Calculated properties

According to HSE, SbAsSe3 [Pnma] has a theoretical direct band gap of 1.61 eV and a theoretical band gap including spin-orbit coupling of 1.48 eV. At the HSE level, SrCaTi₂O₆ [Amm2, no. 38] shows a theoretical direct band gap of 4.27 eV and a mass density of 4.51 g/cm³. At the HSE level, PbSnTe2 [P4/mmm] shows a theoretical direct band gap of 0.28 eV and a theoretical band gap including spin-orbit coupling of 0.00 eV. At the HSE level, Ba₂InSbTe₅ [Pnma, no. 62] shows a theoretical direct band gap of 1.73 eV and a theoretical band gap including spin-orbit coupling of 1.57 eV. According to HSE, Y2Si2O7 [P21/m] has a theoretical direct band gap of 7.18 eV and a theoretical band gap including spin-orbit coupling of 7.07 eV. At the HSE level, Sr₂CaTi₃O₉ [P4/mmm, no. 123] shows a theoretical direct band gap of 3.78 eV and a theoretical band gap including spin-orbit coupling of 3.34 eV. At the HSE level, CsBiF6 [R-3] shows a theoretical direct band gap of 5.56 eV. At the HSE level, GeAs₄S₈ [F4̄3m, no. 216] shows a theoretical direct band gap of 2.07 eV and a theoretical band gap including spin-orbit coupling of 1.44 eV. According to HSE, Pb₂ZnO₅ [Cmcm, no. 63] has a theoretical direct band gap of 1.03 eV, a theoretical band gap including spin-orbit coupling of 0.86 eV, a mass density of 8.04 g/cm³ and a formation energy ΔEcp relative to the most competing phases of 61 meV/atom. At the HSE level, Cu₂GaBS₄ [I4̄, no. 82] shows a theoretical direct band gap of 3.10 eV, a theoretical band gap including spin-orbit coupling of 3.10 eV, a mass density of 4.23 g/cm³ and a formation energy ΔEcp relative to the most competing phases of 9 meV/atom. According to HSE, Co7Ge8NbTe8 [P1] has a theoretical direct band gap of 0.77 eV. At the HSE level, CdTeO4 [P2/c] shows a theoretical direct band gap of 2.86 eV, a theoretical band gap including spin-orbit coupling of 2.46 eV, a mass density of 6.58 g/cm³ and a formation energy ΔEcp relative to the most competing phases of 21 meV/atom. At the HSE level, Sr₃CdO₄ [Cmmm, no. 65] shows a theoretical direct band gap of 3.80 eV and a theoretical band gap including spin-orbit coupling of 3.61 eV. In experiments on CaTiO3 (Pnma), the smallest direct gap is 3.5 eV (orthorhombic perovskite, Gamma-Gamma, approximate). According to HSE, orthorhombic CaTiO3 [Pnma] has a theoretical direct band gap of 3.94 eV. In the lab, In2O3 (R-3c) shows an optical gap of 3.7 eV (corundum (α)) and a density of 7.31 g/cm³ (corundum type, calculated from cell). In the lab, In2O3 (cubic bixbyite, Ia-3) shows a band gap of 2.9 eV. At the r2SCANh level, corundum-type In₂O₃ shows a theoretical direct band gap of 2.68 eV, a theoretical band gap including spin-orbit coupling of 2.68 eV, a mass density of 7.31 g/cm³ and a formation energy ΔEcp relative to the most competing phases of 21 meV/atom. Experimentally, SiTe (amorphous) has an optical gap of 1.24 eV (mobility edge to mobility edge transition, pump-probe reflectivity). According to HSE, SiTe [Pnma, no. 62] has a theoretical direct band gap of 0.35 eV and a theoretical band gap including spin-orbit coupling of 0.30 eV. According to HSE, BaBi₂O₄ [C2/m, no. 12] has a theoretical direct band gap of 3.74 eV and a theoretical band gap including spin-orbit coupling of 3.57 eV. According to HSE, Gd(SeO₃)Cl [Pnma, no. 62] has a theoretical direct band gap of 6.10 eV and a theoretical band gap including spin-orbit coupling of 5.87 eV. At the HSE level, Bi₂Ge₂O₇ [C2/m, no. 12] shows a theoretical direct band gap of 3.16 eV. In the lab, Gd2Ti2O7 (Fd-3m) shows a band gap of 3.5 eV (cubic pyrochlore). At the HSE level, Gd2Ti2O7 [Fd-3m] shows a theoretical direct band gap of 4.49 eV and a theoretical band gap including spin-orbit coupling of 4.42 eV. According to r2SCAN+D4, Cd(C₄H₄N₂)(SCN)₂ [P2₁/m, no. 11] has a theoretical direct band gap of 2.86 eV. At the HSE level, Y₂Ge₂O₇ [C2/m, no. 12] shows a theoretical direct band gap of 5.86 eV. According to HSE, Cu₂InGaS₄ [I4̄2m, no. 121] has a theoretical direct band gap of 1.47 eV and a theoretical band gap including spin-orbit coupling of 1.46 eV. According to HSE, Ca₁₂Be₁₇O₂₉ [F4̄3m, no. 216] has a theoretical direct band gap of 5.05 eV.